Computed values

crystal & symmetry & measured & method & formation energy per atom [eV per atom] \\
\hline
AgIO3 & Pca21 & formation enthalpy -42.02 kcal/mol (298 K) & DFT (LDA) & -0.50 \\
CdNa2Ge2S6 & Cc & - & rev-vdW-DF2 & -0.71 \\
LuLa3Se6 & Pnnm & - & DFT-r2SCAN & -2.30 \\
Th3P4-type Nd3Te4 & - & - & vdW-DF2 & -1.38 \\
gamma′-Fe4N & Pm-3m & formation enthalpy -11.1 kJ/mol (roaldite, 298.15 K) & DFT-r2SCAN & -0.05 \\
C14 Os2Y & P63/mmc & formation enthalpy -74.4 kJ/mol (powder, direct synthesis calorimetry at 1473 K) & RPBE & -0.29 \\
CaSiN2 & Pbca & - & r2SCAN+rVV10 & -1.50 \\
monoclinic ZnAs2 & - & formation enthalpy -73.61 kJ/mol (emf of a molten-salt cell) & r2SCAN+D4 & -0.21 \\
Pb3Bi(PO4)3 & Cc & - & r2SCAN+D4 & -2.12 \\
alpha-quartz-type GaAsO4 & - & formation enthalpy -240.6 kcal/mol (298 K) & r2SCAN+rVV10 & -1.69 \\
2-MnP4 & - & - & OFR2 & -0.41 \\
L21 AlZrNi2 & - & - & DFT-r2SCAN & -0.61 \\
rock-salt NaBr & Fm-3m & formation enthalpy -361 kJ/mol, or -1.871 eV/atom (compiled standard enthalpy) & r2SCAN+D3 & -1.83 \\
Ba4Ga4SnSe12 & P-421c & - & r2SCAN+D4 & -1.39 \\
NaBaP3O9 & P212121 & - & RPBE & -2.28 \\
orthorhombic RhLaO3 & - & - & RPBE & -1.95 \\